First-principles data

tetragonal Zr₄TiC₂N₃ in I4/mmm, tetragonal; SevenNet-0 (machine-learned potential); bulk modulus: 228 GPa
rhombohedral ScIn₂AlO₆ in R3, rhombohedral; SevenNet-l3i5 (machine-learned potential); formation enthalpy: -2.4 eV atom⁻¹
trigonal Cd₃PbS₃Se in P3m1, trigonal; PBEsol; formation enthalpy: -0.5 eV atom⁻¹
rhombohedral Zn₄S₂SeTe in R3m, rhombohedral; Stillinger-Weber (force field); lowest zone-centre optic mode frequency (negative when imaginary): 53.85 cm-1
half-Heusler LuPtBi in F-43m, cubic; PBE; average DOS within approximately ±0.2 eV of the Fermi level: 0.075 states/eV per atom
cubic NiCu in Pm-3m, cubic; WC; average electron speed at the Fermi level: 2.169 10⁵ m/s; maximum atom-resolved spin moment: 0.197 μB; total-energy difference E − E_P-6m2: 54.57 meV/atom
tetragonal MgMnO₂ in P4/mmm, tetragonal; LDA (remark: not the ground state); total magnetic moment per atom: 0.8 μB per atom
trigonal InScO₃ in P3m1, trigonal; SevenNet-l3i5 (machine-learned potential); atomic volume: 12 Å³/atom
Li2SrSiO4 in P3121, at 5 GPa; HSE06@PBE; calculated Eg: 6.7 eV
γ′-Co₄N, no spin; r²SCAN+rVV10 (remark: doubtful: it includes the strain energy of another functional's geometry); energy relative to the ferromagnetically initialized state: 509.6 meV per Co atom
delta3-MoN; revPBE; average DOS within approximately ±0.4 eV of the Fermi level: 0.397 states/eV per atom
tetragonal InAgO in P4/mmm, tetragonal; rev-vdW-DF2; elastic modulus C44: 4.29 GPa
PbCdS2 in P3m1, on the lattice of PbZnS2; rev-vdW-DF2; average nearest-neighbor distance: 2.618 Å; first-shell ⟨d⟩ at the Cd site: 2.553 Å
cubic HgF₂; MACE-MPA-0 (machine-learned potential); atomic volume: 15 Å³/atom [observed: volume 14.17 Å³/atom (diffraction)]
cubic AgCu₂Sb in F-43m, cubic; PET-OMat-S (machine-learned potential); lowest zone-centre optic mode frequency (negative when imaginary): 52.64 cm-1
monoclinic Al₄As₃Sb in Cm, monoclinic; PBEsol; directional harmonic mean hole mass ⟨1/mh*⟩⁻¹: 0.208 m₀